First-principles data

| Crystal | Symmetry | System | Theory | Result | expt. |
|---|---|---|---|---|---|
| Ba2IrO4 | I4/mmm | - | r2SCAN meta-GGA | lattice constant a 4.011 Å; c lattice constant 13.35 Å; density ρ 8.208 g/cm^3; ⟨dNN⟩ 2.213 Å; minimum first-shell distance around Ba 2.679 Å; longest Ba bond length in the first coordination shell 2.838 Å | a = 4.03, c = 13.333 Å (K2NiF4-type layered perovskite, tetragonal) |
| rhombohedral As2Ga7P3Sb2 | R3m, No. 160 | - | r2SCAN meta-GGA | lattice constant a 4.037 Å; c lattice constant 69.36 Å; density ρ 4.959 g/cm^3; ⟨dNN⟩ 2.434 Å | - |
| tetragonal CSi3 | P-4m2, No. 115 | +1.6% biaxial strain in the (001) plane | DFT (PBEsol) | lattice constant a 3.463 Å; c lattice constant 4.948 Å; density ρ 2.694 g/cm^3; ⟨dNN⟩ 2.067 Å; minimum first-shell distance around Si 1.996 Å; longest Si bond length in the first coordination shell 2.279 Å | - |
| brownmillerite In2O5Sr2 | Ima2, No. 46 | -0.8% uniaxial strain along [100] | r2SCAN meta-GGA | lattice constant a 15.73 Å; b-axis length 6.085 Å; c lattice constant 5.850 Å; density ρ 5.750 g/cm^3; ⟨dNN⟩ 2.163 Å; minimum first-shell distance around O 2.024 Å | In2O5Sr2 (Ima2): a = 15.84, b = 6.049, c = 5.81 Å (diffraction, on the paper's own axes) |